{"compound": "PtAlPb", "space_group": "No. 74", "method": "DFT (LDA)", "average volume per atom [A^3/atom]": 18.9}
{"compound": "elemental antimony", "space_group": "No. 123", "method": "DFT-PBEsol", "average volume per atom [A^3/atom]": 28.7, "lab value": "Sb (R-3m): volume 30.21 Å³/atom (299 K, diffraction)"}